| Compound | Symmetry | Case | Theory | Remark | Result | experiment |
|---|---|---|---|---|---|---|
| RbNa₂TeF | P4/mmm, no. 123 | - | SevenNet-0 (machine-learned potential) | - | bulk modulus 25 GPa | - |
| YScIn | P4/nmm, no. 129 | - | r2SCAN | - | resistivity times mean free path, ρλ (along c) 37.57 10⁻¹⁶ Ω m² | - |
| Ga₄Al₂N₃As₃ | P4̄m2, no. 115 | - | WC | doubtful: it includes the strain energy of another functional's geometry | formation energy -0.27 eV per atom | - |
| MgMn₃STe₃ | C2, no. 5 | - | HISS | doubtful | hole mass (harmonic mean over directions) 0.558 m_e; largest spin moment on one atom 4.620 μB | - |
| PtB | P4/nmm, no. 129 | - | r2SCAN | - | density 14.74 g/cm³; mean distance to the nearest neighbour 2.125 Å; lattice constant a 3.010 Å; lattice constant c 5.119 Å; mean distance from the Pt site to its 4 nearest neighbours 2.125 Å | PtB (hexagonal, P63/mmc): density = 17.25 g/cm³ (theoretical density from lattice) |
| BeCd₃Te₄ | I4̄2m, no. 121 | - | r2SCAN | - | density 5.628 g/cm³; mean distance to the nearest neighbour 2.610 Å; lattice constant a 6.337 Å; lattice constant c 12.59 Å; mean distance from the Be site to its 4 nearest neighbours 2.475 Å | - |
| IrAg₂CuAl₄ | P3m1, no. 156 | - | HSE06 | - | theoretical band gap 0.00 eV | - |
| MgZn₂SeTe₂ | P3m1, no. 156 | - | r2SCAN | - | density 4.828 g/cm³; mean distance to the nearest neighbour 2.602 Å; lattice constant a 4.287 Å; lattice constant c 10.57 Å; mean distance from the Mg site to its 4 nearest neighbours 2.681 Å | - |
| Mg₂ZrPd | P4/mmm, no. 123 | - | WC | - | theoretical band gap 0.00 eV | - |
| Sc2CS | R3m | +2% biaxial strain in the (0001) plane, other dimensions held | SevenNet-0 (machine-learned potential) | - | energy relative to the unstrained cell 9.573 meV/atom; mean in-plane stress, positive in tension 4.836 GPa | - |
| MnPd₂PtO₆ | Cmmm, no. 65 | - | r2SCAN | - | net magnetic moment 0.47 μB per atom | - |
| SrRhGa | P4/nmm | +1.5% biaxial strain in the (001) plane | OFR2 | - | volume 23.5 Å³ per atom | - |
| Pb₃Zn₂SeSTe₃ | Cm, no. 8 | - | PET-MAD-S 1.6 (machine-learned potential) | - | formation energy -0.52 eV per atom | - |
| SrTiPt2Ga | I-4m2 | - | LAK | - | density of states within about 0.2 eV of the Fermi level 0.904 states/eV per atom | - |
| η-Mn3N2 | I4/mmm | +3% biaxial strain in the (001) plane | PBEsol | - | theoretical band gap 0.00 eV | - |
| ZnS | P63mc | at 5 GPa | PBEsol | without LO-TO splitting | highest zone-center phonon frequency 363 cm⁻¹ | ZnS (F-43m) at ambient pressure: highest zone-centre phonon = 277 cm⁻¹ (Raman scattering at room temperature) |
| BeInAlSe₂S₂ | C2, no. 5 | - | r2SCAN+rVV10 | - | formation energy -1.00 eV per atom | - |
| V3MoSi2 | Cmmm | on the lattice of Ti3MoSi2 | r2SCAN | without LO-TO splitting | highest zone-center phonon frequency 319 cm⁻¹ | - |
| CoPtGe | F-43m | - | r2SCAN | without LO-TO splitting | highest zone-center phonon frequency 259 cm⁻¹ | - |
| Ga₃AlP₂As₂ | R3m, no. 160 | +2% biaxial strain in the (11-20) plane | PET-MAD-S 1.6 (machine-learned potential) | - | energy relative to the unstrained cell 8.299 meV/atom; mean in-plane stress, positive in tension 2.993 GPa | - |
| Sn3Ge2SiN8 | R3m | - | PBEsol | - | lowest optical phonon at the zone centre (negative if imaginary) 90.18 cm⁻¹ | - |
| LiAgMgSiSe₃Te | P1, no. 1 | - | MACE-MPA-0 (machine-learned potential) | without LO-TO splitting | highest zone-center phonon frequency 378 cm⁻¹ | - |
| L12 Pd₃Sn | Pm3̄m, no. 221 | +3% biaxial strain in the (110) plane | MACE-MPA-0 (machine-learned potential) | - | lowest optical phonon at the zone centre (negative if imaginary) 82.59 cm⁻¹ | - |
| Rb₂NaAgTiSe₄ | C222, no. 21 | at 4 GPa | PBEsol | without LO-TO splitting | highest zone-center phonon frequency 349 cm⁻¹ | - |
| MoRh | P2₁/m, no. 11 | - | r2SCAN | - | mean distance from the Mo site to its 12 nearest neighbours 2.735 Å | - |
| InGa₂P₂As | I4̄m2, no. 119 | at 1.5 GPa | PET-MAD-S 1.6 (machine-learned potential) | - | lowest optical phonon at the zone centre (negative if imaginary) 72.75 cm⁻¹; mean lattice thermal conductivity at 300 K 32.78 W/(m K); lattice thermal conductivity across the c axis at 300 K 35.75 W/(m K); mean lattice thermal conductivity at 300 K with a single isotope of each element 33.41 W/(m K) | - |
| TaIr₂Ni | P4/mmm, no. 123 | - | LDA | - | density of states within about 0.2 eV of the Fermi level 0.776 states/eV per atom; mean Fermi velocity 3.020 10⁵ m/s | - |
| Bi₂OS₂ | P4/nmm, no. 129 | +3% biaxial strain in the (001) plane | rVV10 | - | volume 23.5 Å³ per atom | - |
| Cs2YAgBr6 | Fm-3m | - | r2SCAN | - | theoretical smallest direct gap 4.258 eV | - |
| MnRh₂Al₃ | P4/mmm, no. 123 | +2% biaxial strain in the (110) plane | r2SCAN | - | density of states within about 0.2 eV of the Fermi level 0.288 states/eV per atom; spin polarisation near the Fermi level -12.51 %; largest spin moment on one atom 3.136 μB; energy relative to the unstrained cell 9.546 meV/atom; mean in-plane stress, positive in tension 5.346 GPa | - |
| In₃Al₂P₄Sb | Imm2, no. 44 | -0.8% uniaxial strain along [100] | PBEsol | without LO-TO splitting | highest zone-center phonon frequency 404 cm⁻¹ | - |
| Al₈P₃As₄Sb | Pm, no. 6 | - | GW (G0W0@r2SCAN) | - | theoretical smallest direct gap 1.687 eV | - |